| formula | symmetry | system | measured | functional | remark | result |
|---|---|---|---|---|---|---|
| PtIrSi<sub>2</sub> | Pmn2<sub>1</sub>, orthorhombic | [010] axis strained uniaxially by -1.5% | - | DFT (r2SCAN) | - | mean density of states in a window of roughly ±0.2 eV centred on E<sub>F</sub> 0.121 states/eV per atom |
| Mo<sub>2</sub>WNb<sub>2</sub> | R-3m, rhombohedral | -1% equibiaxial strain in (0001) | - | DFT (r2SCAN) | - | volume 16.4 Å³ per atom |
| BiIr2NbS8 | Pmn21 | - | - | PBE+D3(BJ) | - | compression modulus 47 GPa |
| CuThKS<sub>3</sub> | Cmcm, orthorhombic | - | band gap 2.95 eV (optical measurement) | r2SCAN+D4+SOC | - | theoretical minimum vertical band gap 2.266 eV |
| NdMg<sub>4</sub>Ca | F-43m, cubic | - | - | MACE-MPA-0 (machine-learned potential) | not the ground state | frequency of the lowest Γ-point optical mode (negative values denote imaginary frequencies) 91.41 1/cm |
| TaNi<sub>6</sub>Ir<sub>2</sub>Si<sub>3</sub> | Pm, monoclinic | - | - | PET-OMat-S (machine-learned potential) | without LO-TO splitting | highest optical phonon frequency at Γ 403 1/cm |
| AlN | - | - | volume 10.43 Å³/atom (diffraction) | DFT-LDA | - | volume 10.3 Å³ per atom |
| ZrGeO<sub>4</sub> | I-4m2, tetragonal | +1.5% equibiaxial strain in (110) | - | DFT (PBEsol) | - | theoretical energy band gap 2.94 eV |
| InNi<sub>2</sub>Sb | Immm, orthorhombic | under an applied pressure of 2 GPa | - | PET-OMat-S (machine-learned potential) | - | frequency of the lowest Γ-point optical mode (negative values denote imaginary frequencies) 63.80 1/cm |
| ZnCd<sub>6</sub>S<sub>7</sub> | I-4m2, tetragonal | - | - | DFT-LDA | - | ΔE<sub>f</sub> -0.70 eV atom⁻¹ |
| A-type La<sub>2</sub>O<sub>3</sub> | - | - | - | PET-OMAD-S (machine-learned potential) | doubtful: it relaxed to a cell whose proportions differ from the given one's by over 8% | frequency of the lowest Γ-point optical mode (negative values denote imaginary frequencies) 115.8 1/cm |
| AlBN<sub>2</sub> | P3m1, trigonal | under an applied pressure of 4 GPa | - | HSE06@PBE | - | theoretical minimum vertical band gap 6.687 eV |
| NbTi<sub>2</sub>ZrSi<sub>8</sub> | Pm, monoclinic | - | - | DFT (r2SCAN) | - | volume 15.0 Å³ per atom |
| ordered AlAs<sub>0.5</sub>Sb<sub>0.5</sub> | C222, orthorhombic | - | - | DFT (PBE) | - | electron band mass 0.14 m_0 |
| PbAl<sub>2</sub>SrO<sub>6</sub> | P4/mmm, tetragonal | under an applied pressure of 6 GPa | - | DFT (r2SCAN) | - | volume 10.4 Å³ per atom |
| FeVB<sub>8</sub> | P2/m, monoclinic | - | - | MACE-MPA-0 (machine-learned potential) | without LO-TO splitting | highest optical phonon frequency at Γ 885 1/cm |
| TiSi<sub>5</sub>N<sub>8</sub> | I-4, tetragonal | - | - | PET-OMat-S+D3(BJ) (machine-learned potential) | - | compression modulus 236 GPa |
| AlCu | P-1 | +1% uniaxial strain along [001] | - | EAM (force field) | - | strain energy 0.835 meV per atom; uniaxial stress σ (positive in tension) 1.949 GPa |
| Ga2NAs | P-4m2 | - | - | PET-OMAD-S (machine-learned potential) | without LO-TO splitting | highest optical phonon frequency at Γ 471 1/cm |
| HfMgO<sub>3</sub> | R3c, rhombohedral | - | - | MACE-MPA-0 (machine-learned potential) | - | volume 11.7 Å³ per atom |
| Ba3ZrHf2O9 | P4/mmm | -3% uniaxial strain along [001] | - | DFT-LDA | - | lattice constant a 4.153 angstrom; lattice parameter c 12.01 angstrom; density ρ 8.047 g cm⁻³; mean NN distance 2.206 angstrom; distance from oxygen to the closest atom in its first coordination shell 1.994 angstrom; first-shell O bond distance (max.) 2.076 angstrom |
| Hg2STe | P-4m2 | - | - | PBE+D4+SOC | - | volume 30.2 Å³ per atom |
| ordered Na<sub>0.5</sub>Li<sub>0.5</sub>NbO<sub>3</sub> | R3, rhombohedral | +1% equibiaxial strain in (0001) | - | DFT (PBE) | - | volume 11.9 Å³ per atom |
| B2 FeCo | Pm-3m, cubic | - | volume 11.66 Å³/atom (diffraction) | EAM (force field) | - | volume 11.4 Å³ per atom |